First-principles data

GaAl₄As₅ (I4̄m2, tetragonal) by r2SCAN meta-GGA => calculated bandgap energy 1.79 eV
SrCaY4O8 (Amm2) by r2SCAN meta-GGA => calculated bandgap energy 3.67 eV
Cs₃IrH₆ (Fm3̄m, cubic) by HISS+SOC => calculated bandgap energy 4.32 eV
Ta₄Mo₃ (R3m, rhombohedral), (112̄0) facet, 9.1 Å thick by HSE06 hybrid DFT => calculated bandgap energy 0.00 eV
La₃FeC₃ (Cmcm, orthorhombic), (001) facet, 10.9 Å thick by HSE12s => calculated bandgap energy 0.00 eV
YAl (Cmcm, orthorhombic), (001) facet, 6.6 Å thick by HSE12+SOC => calculated bandgap energy 0.00 eV
Ge₂TeSe₂S₄ (C2/m, monoclinic) by vdW-DF3-opt2 => calculated bandgap energy 0.00 eV
ScCuAlSn (Pmmm, orthorhombic) by HSE06 hybrid DFT => calculated bandgap energy 0.00 eV
Ba₄Zn₃CdO₄S₄ (Cm, monoclinic) by evGW@r2SCAN => calculated bandgap energy 3.95 eV
Fe₆Co, slab model of the (112̄0) surface, approximately 10 Å thick, {321} in cubic notation, with manganese replacing the outermost iron by HSE06 hybrid DFT => calculated bandgap energy 0.00 eV
GaAlSb₂ (Pmn2₁, orthorhombic), (100) facet, 17.3 Å thick by MS1 => calculated bandgap energy 0.93 eV
Si (P2₁/m, monoclinic), (100) facet, d_slab = 14.2 Å, hydrogen termination by HISS => calculated bandgap energy 1.82 eV [measured: bulk Si (diamond, Fd-3m): band gap = 1.11 eV (298 K)]
CrNi₅ (P6̄2m, hexagonal) by r2SCAN meta-GGA => calculated bandgap energy 0.00 eV
YPdAs (Pnma, orthorhombic), (100) facet, 10.4 Å thick by HSE06 hybrid DFT => calculated bandgap energy 0.15 eV
CsCl-type CsAu (Pm3̄m, cubic) by AM05 => calculated bandgap energy 0.92 eV [measured: optical gap = 2.6 eV (optical absorption)]
CdZnTe₂ (Cm, monoclinic) by HSE06 hybrid DFT => calculated bandgap energy 1.76 eV
Sb₂Se₂S (Cm, monoclinic) by evGW@r2SCAN => calculated bandgap energy 0.75 eV [measured: Sb2Se2S (alloy, Pnma): band gap = 1.25 eV (nanostructure, optical absorption)]
Cs₂BrClF₁₂ (R3̄, rhombohedral) by GW (G0W0@HSE06) => calculated bandgap energy 7.34 eV
Mo₂STe₃ (C2/m, monoclinic), 2D sheet, 1 monolayer by HISS+SOC => calculated bandgap energy 1.37 eV
MnNi₅ (Cmmm, orthorhombic), (010) facet, 10.5 Å thick by HSE06 hybrid DFT => calculated bandgap energy 0.00 eV
GdCuO₂, slab model of the (112̄0) surface, roughly 7 angstroms thick, using the ordered phase's crystallographic axes, outermost gadolinium atoms replaced by cobalt by GGA-PBEsol (remark: doubtful: the gap is so narrow that the bands may be crossed or inverted) => calculated bandgap energy 0.08 eV
Ba₂SeTe (P4/mmm, tetragonal), (110) facet, 6.8 Å thick by GGA-PBEsol => calculated bandgap energy 1.86 eV
CuGa₂PSeS (C222₁, orthorhombic) by HSE06 hybrid DFT => calculated bandgap energy 1.46 eV
Ta₂Cr (I4/mmm, tetragonal), (001) facet, 9.7 Å thick by r2SCAN meta-GGA => calculated bandgap energy 0.00 eV